orthorhombic tridymite (SiO2) (space group C2221), -1% uniaxial strain along [001]
functional: HSE
mean atomic volume: 15.3 Å^3/atom
lab value: unstrained SiO2 (C2221): volume 15.08 Å³/atom (diffraction)

K3TaS4 (space group I-43m)
functional: r²SCAN
calculated lowest direct band-gap energy E_dir: 2.880 eV

Ga5AlN6 (space group C222)
functional: HSE
mean atomic volume: 11.2 Å^3/atom

Ti2Pt2Ni2InAl (space group P-4m2), -0.5% uniaxial strain along [001]
functional: SevenNet-0 (machine-learned potential)
mean atomic volume: 15.0 Å^3/atom

zircon-type LuPO4 (space group I41/amd)
functional: PET-OMAD-S (machine-learned potential)
elastic stiffness constant C44: 51.26 GPa
Hill-averaged Poisson ratio: 0.253
polycrystalline longitudinal sound velocity: 5.705 km s⁻¹
shear sound speed (polycrystalline): 3.280 km s⁻¹
θD from the mean sound velocity: 477.5 K
lab value: C44 84.6 GPa (Brillouin scattering), Poisson's ratio 0.31 (Hill average of elastic constants measured by Brillouin scattering), longitudinal speed of sound 6.396 km/s (single crystal, Hill average of earlier measured single-crystal elastic constants), transverse speed of sound 3.351 km/s (single crystal, Hill average of earlier measured single-crystal elastic constants), Debye temperature 495.1 K (single crystal, from elastic constants)

PdGeF6 (space group R-3m)
functional: HSE
calculated lowest direct band-gap energy E_dir: 2.974 eV

Cd2InPN4 (space group Pmn21)
functional: r²SCAN
formation energy from the elements: -0.21 eV atom⁻¹

CaMgGe (space group P63mc), on the lattice of CaMgSn
functional: r²SCAN
remark: doubtful: the gap is so narrow that the bands may be crossed or inverted
calculated electronic band gap: 0.10 eV

VRuCo2 (space group P4/mmm)
functional: HSE
mean atomic volume: 11.3 Å^3/atom

RbK2Ag3Sb2 (space group R-3m)
functional: r2SCAN-L
formation energy from the elements: -0.42 eV atom⁻¹

CaLaAg2As2 (space group P-3m1)
functional: PET-OMat-S (machine-learned potential)
elastic stiffness constant C44: 30.37 GPa
Hill-averaged Poisson ratio: 0.287
polycrystalline longitudinal sound velocity: 3.887 km s⁻¹
shear sound speed (polycrystalline): 2.124 km s⁻¹
θD from the mean sound velocity: 246.2 K

Sc2S3 (space group C2/c)
functional: PET-OMat-S+D3(BJ) (machine-learned potential)
lattice thermal conductivity (κxx + κyy + κzz)/3 at 300 K: 5.864 W/(m K)
direction-averaged lattice contribution to the thermal conductivity at 300 K with every element isotopically pure: 5.886 W/(m K)